First-principles data

Crystal & Space group & System & Theory & Remark & Volume [Å³ per atom] & measured \\
\hline
trigonal V$_{5}$Ba$_{5}$O$_{14}$ & P$\bar{3}$m1, trigonal & - & PET-OMat-S (machine-learned potential) & - & 15.2 & - \\
Y4Fe3Bi8 & P-4m2 & - & DFT (PBE) & - & 26.2 & - \\
BaCrO4 & I41/a & at 2.5 GPa & DFT (PBEsol) & - & 14.8 & BaCrO4 (Pnma) at ambient pressure: volume 15.38 Å³/atom (diffraction) \\
trigonal ordered MgS$_{0.5}$Se$_{0.25}$Te$_{0.25}$ & P3m1, trigonal & - & MACE-MPA-0 (machine-learned potential) & - & 26.9 & - \\
tetragonal Sn$_{2}$Ni$_{2}$Sr & I4/mmm, tetragonal & - & hybrid DFT (HSE06) & - & 21.6 & - \\
trigonal Hf$_{3}$Sn$_{3}$C$_{4}$Ge$_{2}$ & P3m1, trigonal & P = 1 GPa & DFT (PBEsol) & - & 18.3 & - \\
trigonal ZnCoSr$_{2}$O$_{2}$Se$_{2}$ & P3m1, trigonal & - & LDA+U & - & 19.1 & - \\
Zn3STe2 & C222 & -1.5% biaxial strain in the (001) plane & hybrid DFT (HSE06) & - & 22.9 & - \\
orthorhombic Ag$_{3}$Nb$_{5}$ & Cmm2, orthorhombic & - & DFT (r2SCAN) & - & 17.7 & - \\
Ga2S3 & Cm & +1.6% uniaxial strain along [001] & DFT (r2SCAN) & - & 24.2 & unstrained Ga2S3 (Cc): volume 21.34 Å³/atom (294 K, diffraction) \\
tetragonal CoTi$_{5}$ & P4/mmm, tetragonal & - & DFT (PBEsol) & - & 15.2 & - \\
tetragonal AgZr$_{4}$Hf & P4/mmm, tetragonal & - & DFT (r2SCAN) & - & 22.0 & - \\
B2 nickel monoxide & - & - & SCAN+rVV10 & not the ground state & 8.6 & NiO (Fm-3m): volume 9.12 Å³/atom (diffraction) \\
monoclinic AlGaAgNaO$_{4}$ & C2, monoclinic & - & DFT (r2SCAN) & - & 12.8 & - \\
monoclinic Pt$_{3}$Co$_{8}$ & C2/m, monoclinic & - & EAM (force field) & - & 12.0 & - \\
triclinic Hf$_{2}$AgCu$_{3}$S$_{4}$Se$_{2}$ & P1, triclinic & - & PET-OMat-S (machine-learned potential) & - & 22.1 & - \\